Simulation summary

With DFT-PBE, we obtain for Sn2NiCoPd2Si2 (space group Pm, no. 6) a density of states within about 0.2 eV of the Fermi level of 0.312 states/eV per atom.
With RPBE, we obtain for NiAg2In (space group P3m1) (at 4 GPa) a density of states within about 0.2 eV of the Fermi level of 0.576 states/eV per atom and a mean Fermi velocity of 5.274 10⁵ m/s.
With DFT-PBE, we obtain for MnNi (space group R-3m, no. 166) a density of states within about 0.2 eV of the Fermi level of 1.591 states/eV per atom and a mean Fermi velocity of 2.880 10⁵ m/s.
With DFT (LDA), we obtain for Mn2PF (space group R-3m, no. 166) (remark: not the ground state) a density of states within about 0.2 eV of the Fermi level of 0.819 states/eV per atom, a mean Fermi velocity of 2.762 10⁵ m/s, a spin polarisation near the Fermi level of -35.73 % and a largest spin moment on one atom of 3.276 μB.
With rev-vdW-DF2, we obtain for WTaSe4 (space group P-6m2, no. 187) (uniaxially strained by +1.5% along [11-20], zero transverse strain) a density of states within about 0.2 eV of the Fermi level of 0.420 states/eV per atom.
With TPSS, we obtain for In4NAs3 (space group Pmm2) a density of states within about 0.2 eV of the Fermi level of 0.044 states/eV per atom.
Calculations on Sn2AuPd (space group P-3m1, no. 164) (under uniaxial strain of -1% in the [0001] direction) with DFT-PBEsol yield a density of states within about 0.2 eV of the Fermi level of 0.367 states/eV per atom, a mean Fermi velocity of 9.270 10⁵ m/s, an energy relative to the unstrained cell of 0.786 meV/atom and a uniaxial stress, positive in tension of -0.979 GPa.
Calculations on ReCl6 (space group R-3, no. 148) (at 4 GPa) with DFT (LDA) yield a density of states within about 0.2 eV of the Fermi level of 0.728 states/eV per atom and a largest spin moment on one atom of 0.000 μB.
Calculations on Al2Ga2Sr (space group Imm2, no. 44) with DFT-r2SCAN yield a density of states within about 0.2 eV of the Fermi level of 0.208 states/eV per atom.
Calculations on Zr3TaSi2Ge2 (space group Pm, no. 6) with DFT-PBE yield a density of states within about 0.2 eV of the Fermi level of 0.428 states/eV per atom.
Calculations on Nb2HfN3 (space group I4/mmm, no. 139) (in the unit cell of HfZr2N3) with DFT-PBE yield a density of states within about 0.2 eV of the Fermi level of 0.406 states/eV per atom, a Drude plasma energy (mean over directions) of 6.935 eV, a Drude plasma energy (in the basal plane) of 8.442 eV, a Drude plasma energy (along c) of 1.329 eV, a resistivity times mean free path, ρλ (mean over directions) of 8.503 10⁻¹⁶ Ω m² and a resistivity times mean free path, ρλ (in the basal plane) of 5.747 10⁻¹⁶ Ω m².
Calculations on Pt2Co3W5 (space group P4/mmm, no. 123) (in the unit cell of Fe5Co3Pt2) with DFT-PBE yield a density of states within about 0.2 eV of the Fermi level of 1.123 states/eV per atom.
Calculations on Cr4TaCN4 (space group P3m1, no. 156) (in the unit cell of TaNb4CN4) with revPBE yield a density of states within about 0.2 eV of the Fermi level of 0.471 states/eV per atom, a spin polarisation near the Fermi level of 26.55 % and a largest spin moment on one atom of 2.872 μB.
With DFT-PBEsol, we obtain for Al4PtCuCo2 (space group P1, no. 1) (under uniaxial strain of -0.8% in the [001] direction) a density of states within about 0.2 eV of the Fermi level of 0.685 states/eV per atom, an energy relative to the unstrained cell of 0.488 meV/atom and a uniaxial stress, positive in tension of -1.563 GPa.
With DFT-r2SCAN, we obtain for a sheet of FeTe (remark: doubtful) a density of states within about 0.2 eV of the Fermi level of 0.546 states/eV per atom and a spin polarisation near the Fermi level of 41.50 %.
Calculations on Ba2TiSnSe6 (space group P4/mmm) with DFT-PBEsol (remark: doubtful) yield a density of states within about 0.2 eV of the Fermi level of 0.423 states/eV per atom.
With DFT-PBE, we obtain for WC (space group Fm-3m, no. 225) (-0.5% equibiaxial strain in (110)) a density of states within about 0.2 eV of the Fermi level of 0.522 states/eV per atom, an energy relative to the unstrained cell of 0.994 meV/atom and a mean in-plane stress, positive in tension of -3.213 GPa.
With optB88-vdW, we obtain for Ag (space group Fm-3m) a density of states within about 0.2 eV of the Fermi level of 0.267 states/eV per atom, a mean Fermi velocity of 14.35 10⁵ m/s, a shear modulus (Hill average) of 29.65 GPa, a Young's modulus (Hill average) of 81.15 GPa, an elastic constant C11 of 120.8 GPa and an elastic constant C12 of 93.66 GPa. In experiments on it, the shear modulus is 28 GPa (fcc), the Young's modulus is 75.8 GPa (298 K), the C11 is 124 GPa (single crystal, 300 K) and the C12 is 92 GPa (fcc).
With PBEsol+SOC, we obtain for rock salt LaP (space group Fm-3m, no. 225) (-1.5% equibiaxial strain in (001)) (remark: doubtful) a density of states within about 0.2 eV of the Fermi level of 0.118 states/eV per atom.
Calculations on Hg3PbSeTe3 (space group P4/mmm, no. 123) (at 4.5 GPa) with optB86b-vdW (remark: doubtful) yield a density of states within about 0.2 eV of the Fermi level of 0.408 states/eV per atom.
With RPBE, we obtain for NiZr2 (space group I4/mcm, no. 140) (at 3 GPa) a density of states within about 0.2 eV of the Fermi level of 0.994 states/eV per atom.
With DFT-PBEsol, we obtain for GaPdCo6N2 (space group P4/mmm, no. 123) a density of states within about 0.2 eV of the Fermi level of 1.095 states/eV per atom, a spin polarisation near the Fermi level of -53.73 % and a largest spin moment on one atom of 1.402 μB.
With DFT-PBE, we obtain for GaCuO2 (space group R3m, no. 160) (at 6 GPa) a density of states within about 0.2 eV of the Fermi level of 0.368 states/eV per atom and a mean Fermi velocity of 1.752 10⁵ m/s.
Calculations on Ru3CoGeSi3 (space group Pm, no. 6) with DFT-PBEsol yield a density of states within about 0.2 eV of the Fermi level of 0.581 states/eV per atom, a spin polarisation near the Fermi level of -0.32 % and a largest spin moment on one atom of 0.378 μB.
Calculations on AuCu3-type Bi3La with rSCAN yield a density of states within about 0.2 eV of the Fermi level of 0.543 states/eV per atom.
With DFT (LDA), we obtain for In3GaSbBi3 (space group Pmm2, no. 25) (under uniaxial strain of +1% in the [100] direction) a density of states within about 0.2 eV of the Fermi level of 0.313 states/eV per atom.
Calculations on InAgNi (space group P63/mmc, no. 194) with r2SCAN+rVV10 yield a density of states within about 0.2 eV of the Fermi level of 0.511 states/eV per atom.
With PBEsol+D3(BJ), we obtain for SnP3 (space group R-3m, no. 166) (at 2 GPa) a density of states within about 0.2 eV of the Fermi level of 0.222 states/eV per atom.
With DFT-r2SCAN, we obtain for B2 AlCo a density of states within about 0.2 eV of the Fermi level of 0.361 states/eV per atom and a mean Fermi velocity of 3.237 10⁵ m/s.
Calculations on SnSi3C2Ge2 (space group Cmm2, no. 35) (at 2.5 GPa) with PW91 yield a density of states within about 0.2 eV of the Fermi level of 0.198 states/eV per atom.
With DFT-PBEsol, we obtain for Fe3Si (space group Pm-3n) a density of states within about 0.2 eV of the Fermi level of 0.761 states/eV per atom, a spin polarisation near the Fermi level of -7.05 % and a largest spin moment on one atom of 2.120 μB. Experiment gives Fe3Si (DO3 ordered, Fm-3m) an ordered moment of 1.35 μB (for Fe, polarized neutron diffraction).
With DFT-PBE, we obtain for WVN2 (space group Imm2, no. 44) (under uniaxial strain of -1% in the [100] direction) a density of states within about 0.2 eV of the Fermi level of 0.519 states/eV per atom, a mean Fermi velocity of 3.939 10⁵ m/s, an energy relative to the unstrained cell of 1.858 meV/atom and a uniaxial stress, positive in tension of -6.228 GPa.